Simulation summary

KNbO3 (space group Pm-3m) (+2% biaxial strain in the (001) plane) was studied in DFT (PBE), where its computed VBM–CBM gap equals 1.47 eV.

Within GW (G₀W₀@PBE), beta-tellurium trioxide (at 10 GPa) is found to have a computed VBM–CBM gap of 3.00 eV. In the lab, TeO3 (R-3c) at ambient pressure shows an optical gap of 3.1 eV (at an unstated temperature, by diffuse reflectance).

tetragonal MgCdGe (magnesium cadmium germanide) (space group I-4m2, #119) was studied in DFT (PBEsol), where its computed VBM–CBM gap equals 0.00 eV.

cubic lithium thioantimonate (space group I-43m, #217) was studied in DFT (r2SCAN), where its computed VBM–CBM gap equals 2.32 eV.

monoclinic GaAsP2S6 (space group P2_1, #4) was studied in HSE06@PBE, where its computed VBM–CBM gap equals 1.54 eV.

cubic Cs3AlF6 (space group Fm-3m) (+2% uniaxial strain along [111], other dimensions held) was studied in DFT (PBEsol), where its computed VBM–CBM gap equals 6.36 eV.

Within vdW-DF-cx, rhombohedral BiRuAl2S6 (bismuth ruthenium aluminum sulfide) (space group R3, #146) (at 5 GPa) is found to have a computed VBM–CBM gap of 0.00 eV.

hexagonal AlBP2 (space group P-6m2, #187) was studied in r2SCAN+rVV10, where its computed VBM–CBM gap equals 0.28 eV.

Within HSE06@PBE, trigonal SrGeTeO6 (space group P312, #149) is found to have a computed VBM–CBM gap of 5.10 eV.

Within DFT (r2SCAN), tetragonal Y2PCl3 (space group P4/mmm, #123) is found to have a computed VBM–CBM gap of 0.00 eV.

rhombohedral Ru4Ge3Si (space group R3, #146) (+2% biaxial strain in the (0001) plane) was studied in GW (G₀W₀@PBE) (remark: doubtful: the k-points may have missed a band edge, or a crossing of bands), where its computed VBM–CBM gap equals 0.25 eV.

Within DFT (r2SCAN), TiAu2 (space group I4/mmm) (+0.8% biaxial strain in the (001) plane) is found to have a computed VBM–CBM gap of 0.00 eV.